When lithium platinate (Li2PtO3) (C2/m, #12) (at 5 GPa) is calculated with r²SCAN, the lattice parameter along the a axis is 5.141 Å, the lattice parameter b is 8.894 Å, the lattice parameter c is 4.980 Å, the crystallographic density D_x is 7.983 g/cc, the mean nearest-neighbour distance is 2.039 Å and the shortest O–neighbor distance in the first coordination shell is 2.016 Å. Measurements on Li2PtO3 (C2/m) find a = 5.184 Å (on the paper's own axes).
When Ga2Al2PN3 (R3m, #160) is calculated with PET-MAD-S 1.6 (machine-learned potential), the B_0 is 160 GPa.
When Zr2Pt2GaBi (I-42d, #122) is calculated with r²SCAN, the atomic volume is 21.4 A^3/atom.
When Zr3Ni (P4/mmm, #123) is calculated with HSE, the average DOS within approximately ±0.2 eV of the Fermi level is 0.683 states/eV per atom, the average electron speed at the Fermi level is 3.880 10⁵ m/s, the arithmetic mean of the Voigt and Reuss shear moduli is 45.20 GPa, the Hill-averaged Young's modulus is 120.0 GPa, the elastic constant C11 is 207.7 GPa and the elastic constant C12 is 58.37 GPa.
When Sr4SeTe2S (Cmmm) is calculated with HISS+SOC, the isotropic aggregate V_P is 4.133 km s⁻¹, the transverse wave speed c_T in a polycrystalline solid is 2.441 km s⁻¹ and the Debye temperature (elastic) is 249.9 K.
We ran HSE on MgPb3Sn2Te6 (C2/m, #12) (at 4 GPa) and found that its calculated E_g^dir is 0.741 eV.
When TiAuIn (P63/mmc, #194) is calculated with PBEsol+SOC, the average DOS within approximately ±0.2 eV of the Fermi level is 0.966 states/eV per atom.
We ran PET-OMAD-S (machine-learned potential) on Sc2S2Te (Immm) and found that its arithmetic mean of the Voigt and Reuss shear moduli is 32.23 GPa, its Hill-averaged Young's modulus is 79.50 GPa, its isotropic Poisson ratio (VRH) is 0.233, its isotropic aggregate V_P is 4.889 km s⁻¹, its transverse wave speed c_T in a polycrystalline solid is 2.884 km s⁻¹ and its Debye temperature (elastic) is 329.2 K.
When MgLaZnIn (F-43m, #216) is calculated with MACE-MPA-0 (machine-learned potential), the softest optical mode frequency at q = 0 (negative if unstable) is 93.37 1/cm.
When CuZn2Ga (P63/mmc, #194) is calculated with GGA-PBEsol, the average DOS within approximately ±0.2 eV of the Fermi level is 0.289 states/eV per atom.
We ran PBEsol+D3(BJ) on BeCu2SnSe2S2 (C2, #5) and found that its harmonic mean of the directional hole effective masses is 0.223 m_e.
We ran PET-MAD-S 1.6 (machine-learned potential) on ZnCdI4 (P2221, #17) and found that its B_0 is 9 GPa.
When Ca2Fe3CoSi4 (C222, #21) is calculated with r²SCAN (remark: doubtful), the magnetic moment per atom is 0.51 μ_B/atom.
We ran GGA-PBEsol on BaSI (Immm, #71) (remark: without LO-TO splitting) and found that its ω_max(Γ) is 491 1/cm.
We ran WC on Ca3SiO (Imma, #74) (uniaxially strained by -1.2% along [010]) and found that its calculated band gap is 0.00 eV. As measured, unstrained Ca3SiO (Imma) has a band gap of 0.87 eV (powder, diffuse reflectance).
When GeO2 (Pna21) (+0.5% uniaxial strain along [100]) is calculated with r2SCAN+rVV10, the calculated E_g^dir is 4.464 eV. Experiment gives unstrained GeO2 (rutile, P42/mnm) a band gap of 4.68 eV (10 K, optical absorption).